Calculated properties

When a 2D sheet of Sb<sub>2</sub>S<sub>2</sub>Te is calculated with r2SCAN+rVV10, the computed VBM–CBM gap is 1.24 eV.
We ran HSE12 on Pt2Pd2Fe3Co3 (Pmn21) (2 + 2 superlattice) and found that its computed VBM–CBM gap is 0.00 eV.
When the La-Ni-In compound LaNi<sub>2</sub>In (No. 51) is calculated with WC, the computed VBM–CBM gap is 0.00 eV.
When Pt2CoNi2Al3 (R3m) is calculated with HISS, the computed VBM–CBM gap is 0.00 eV.
When a 2D sheet of nickel(IV) oxide (NiO<sub>2</sub>) (untwisted bilayer, O over a subsurface O site of the other layer) is calculated with HSE06+D3, the computed VBM–CBM gap is 2.88 eV.
When AlInB<sub>4</sub> (aluminum indium boride) (No. 51) ((2,2) superlattice) is calculated with hybrid DFT (HSE06), the computed VBM–CBM gap is 0.00 eV.
When RuAl2 (Fddd) is measured, the band gap is 0.3 eV (polycrystal, 95% dense, Arrhenius fit of resistivity above 500 K). When the Ru-Al compound RuAl<sub>2</sub> (No. 62) is calculated with hybrid DFT (HSE06), the computed VBM–CBM gap is 0.00 eV.
We ran N12 on Ta<sub>3</sub>Nb<sub>3</sub>Te<sub>2</sub> (tantalum niobium telluride) (No. 155) ((1,1) superlattice) and found that its computed VBM–CBM gap is 0.00 eV.
When HfLi<sub>2</sub>AgAuHg (No. 6) ((1,1) superlattice) is calculated with hybrid DFT (HSE06), the computed VBM–CBM gap is 0.00 eV.
We ran TASK on the Y-Zn-Al-Ga compound YZn<sub>2</sub>AlGa (No. 129) ((1,1) superlattice) and found that its computed VBM–CBM gap is 0.00 eV.
We ran DFT (r2SCAN) on Hg2Zn3MgTeSSe4 (Cm) (1 + 1 superlattice) and found that its computed VBM–CBM gap is 0.66 eV.
We ran HSE06+D3 on a 2D sheet of Mg<sub>2</sub>Ga<sub>2</sub>S<sub>5</sub> (magnesium gallium sulfide) (parallel bilayer, S-on-Ga stacking) and found that its computed VBM–CBM gap is 2.49 eV.
When the V-Mo-Fe compound V<sub>6</sub>MoFe (No. 200) is calculated with hybrid DFT (HSE06), the computed VBM–CBM gap is 0.00 eV.
We ran PBEsol+SOC on the Mn-Ni-Pd-Cu compound MnNi<sub>2</sub>Pd<sub>2</sub>Cu<sub>3</sub> (No. 99) ((1,1) superlattice) and found that its computed VBM–CBM gap is 0.00 eV.
We ran SCAN on L21 FeCo<sub>2</sub>Al and found that its computed VBM–CBM gap is 0.00 eV.
When ErIrGe<sub>3</sub> (erbium iridium germanide) (No. 107) is calculated with DFT (r2SCAN), the computed VBM–CBM gap is 0.00 eV.
We ran hybrid DFT (HSE06) on LaCoGeP (No. 129) and found that its computed VBM–CBM gap is 0.00 eV.
When Ti<sub>2</sub>GaGe (titanium gallium germanide) (No. 194) is calculated with DFT (PBEsol), the computed VBM–CBM gap is 0.00 eV.
As measured, VC0.5 (alloy, orthorhombic, Pbcn) has a band gap of 0 eV (a metal, no gap). We ran MS2 on CV2 (P-3m1) and found that its computed VBM–CBM gap is 0.00 eV.
We ran DFT (r2SCAN) on Mg<sub>3</sub>ZnSe<sub>4</sub> (magnesium zinc selenide) (No. 215) and found that its computed VBM–CBM gap is 2.81 eV.
Experiment gives MgAlB4 (phase not stated) a band gap of 0 eV (a metal, no gap). When MgAlB<sub>4</sub> (magnesium aluminum boride) (No. 191) ((1,1) superlattice) is calculated with hybrid DFT (HSE06), the computed VBM–CBM gap is 0.00 eV.
We ran revTPSS on the Ta-Ti compound TaTi (No. 187) ((1,1) superlattice) and found that its computed VBM–CBM gap is 0.00 eV.
We ran hybrid DFT (HSE06) on SrPd<sub>2</sub>GaSi (strontium palladium gallium silicide) (No. 129) and found that its computed VBM–CBM gap is 0.00 eV.
When Na<sub>2</sub>SrSeS (No. 156) ((3,3) superlattice) is calculated with hybrid DFT (HSE06), the computed VBM–CBM gap is 3.41 eV.
We ran SOGGA on SrFeCoP<sub>2</sub> (strontium iron cobalt phosphide) (No. 119) and found that its computed VBM–CBM gap is 0.00 eV.
When BaMgPH (P3m1) is calculated with TASK, the computed VBM–CBM gap is 3.10 eV.
When Hf2CuPd (P21/m) (2 + 2 superlattice) is calculated with MVS, the computed VBM–CBM gap is 0.00 eV.
When LaLuO3 (Pnma) is measured, the optical gap is 5.6 eV (at an unstated temperature, on a single crystal). We ran DD-r2SCANH+SOC on lanthanum lutetium oxide (LaLuO<sub>3</sub>) (No. 10) ((1,1) superlattice) and found that its computed VBM–CBM gap is 5.78 eV.
When Li2Nb2FeRuPb2 (P-4m2) (2 + 2 superlattice) is calculated with DFT (PBEsol), the computed VBM–CBM gap is 0.57 eV.
We ran HISS on MgSc<sub>2</sub>O (magnesium scandium oxide) (No. 166) and found that its computed VBM–CBM gap is 0.00 eV.
We ran DFT (PBEsol) on the Ta-W-Ti-Al compound Ta<sub>4</sub>W<sub>2</sub>TiAl (No. 123) ((2,2) superlattice) and found that its computed VBM–CBM gap is 0.00 eV.
When the Sr-Zn compound Sr<sub>3</sub>Zn (No. 123) is calculated with DFT (r2SCAN), the computed VBM–CBM gap is 0.00 eV.